First-principles data

Q: What does PET-OMat-S (machine-learned potential) give for tetragonal MnFeCo$_3$Ni$_3$ in P4mm?
A: The atomic volume is 11.1 Å^3/atom.

Q: What does r²SCAN give for Ni3Au3Sn2 in R-3m (-0.75% biaxial strain in the (11-20) plane)?
A: The atomic volume is 16.2 Å^3/atom.

In the lab, unstrained CaAl2Si2 (P-3m1) shows a volume of 21.11 Å³/atom (diffraction).
Task: estimate the PBE result for trigonal CaAl$_2$Si$_2$ in P-3m1 (+2% (0001) biaxial strain).
Answer: atomic volume 21.8 Å^3/atom

Measurements on unstrained TiS2 (P-3m1) find a volume of 19.14 Å³/atom (diffraction).
Task: estimate the PBE+D3(BJ) result for trigonal TiS$_2$ in P-3m1 (-3% (0001) biaxial strain).
Answer: atomic volume 17.1 Å^3/atom

Experiment gives unstrained BaTiO3 (Amm2) a volume of 12.85 Å³/atom (diffraction).
Q: What does PET-OMat-S+D3(BJ) (machine-learned potential) give for BaTiO3 in Amm2 (-1.5% uniaxial strain along [001])?
A: The atomic volume is 13.0 Å^3/atom.

Q: What does MACE-MPA-0 (machine-learned potential) give for trigonal Pb$_5$Ge$_2$Si$_5$ in P3m1?
A: The atomic volume is 27.8 Å^3/atom.

Q: What does SevenNet-0 (machine-learned potential) give for RuCo3Si8 in R-3m?
A: The atomic volume is 13.4 Å^3/atom.

Measurements on unstrained VCoSi (Pnma) find a volume of 12.23 Å³/atom (293 K, diffraction).
Task: estimate the PBE result for VCoSi in F-43m (-1% biaxial strain in the (001) plane).
Answer: atomic volume 13.1 Å^3/atom

Q: What does PBE give for SnSiO4 in Cmmm (at 8 GPa)?
A: The atomic volume is 9.9 Å^3/atom.

Measurements on YTaO4 (P2/c) find a volume of 12.22 Å³/atom (diffraction).
Q: What does r²SCAN give for YTaO4 in P-4m2?
A: The atomic volume is 11.4 Å^3/atom.

Experimentally, unstrained NiSi (Pnma) has a volume of 12.09 Å³/atom (diffraction).
Q: What does PBE give for MnP-type NiSi in Pnma (+2% biaxial strain in the (001) plane)?
A: The atomic volume is 12.5 Å^3/atom.

Q: What does PBE give for Rb3Cl2Br in P-6m2 (-2.4% uniaxial strain along [0001])?
A: The atomic volume is 38.9 Å^3/atom.

Q: What does PW91 give for Sb4SeTe5 in C2/m (-1.5% uniaxial strain along [100])?
A: The atomic volume is 33.1 Å^3/atom.

Task: estimate the PET-OMat-S (machine-learned potential) result for trigonal Ti$_8$Al$_4$CN$_3$ in P-3m1.
Answer: atomic volume 13.5 Å^3/atom

Task: estimate the PBEsol result for rhombohedral CaCo$_4$O$_8$ in R-3m (+2% [0001] uniaxial strain).
Answer: atomic volume 11.4 Å^3/atom

Task: estimate the PBE+U result for CuCrSi2O6 in C222.
Answer: atomic volume 14.6 Å^3/atom